{"formula": "Ge3BrI5", "sg": "P3m1", "xc": "rVV10", "volume [Å³/atom]": 35.5}
{"formula": "ordered InP0.25As0.5Sb0.25", "sg": "Pmm2", "case": "-2.4% biaxial strain in the (001) plane", "xc": "LDA", "volume [Å³/atom]": 27.7}
{"formula": "CuPt-ordered InP0.5As0.5", "xc": "r2SCAN", "volume [Å³/atom]": 27.0}
{"formula": "InGa2Al3N6", "sg": "Cm", "xc": "PET-OMat-S (machine-learned potential)", "volume [Å³/atom]": 11.8}
{"formula": "VHfTa2Si2", "sg": "Amm2", "case": "at 6 GPa", "xc": "PBE", "volume [Å³/atom]": 15.9}
{"formula": "ScInAlN3", "sg": "P3m1", "xc": "PET-OMAD-S (machine-learned potential)", "volume [Å³/atom]": 10.7}
{"formula": "Sn2CGe", "sg": "P3m1", "xc": "PBE", "volume [Å³/atom]": 21.7}
{"formula": "Cs2SrSiO4", "sg": "P-3m1", "xc": "PW91", "volume [Å³/atom]": 18.0}
{"formula": "silicon(IV) oxide", "sg": "Pccn", "xc": "rigid-ion Morse (force field)", "volume [Å³/atom]": 13.7, "measured": "SiO2 (P3221): volume 13.03 Å³/atom (diffraction)"}
{"formula": "AlB3N4", "sg": "P-4m2", "case": "-3% biaxial strain in the (110) plane", "xc": "PBE", "volume [Å³/atom]": 6.7}
{"formula": "B2 ScRu", "sg": "Pm-3m", "xc": "LDA", "volume [Å³/atom]": 15.4, "measured": "volume 16.43 Å³/atom (diffraction)"}
{"formula": "HfSnTe2Se2", "sg": "C2", "case": "-0.75% uniaxial strain along [100]", "xc": "PET-MAD-S 1.6+D3(BJ) (machine-learned potential)", "volume [Å³/atom]": 34.5}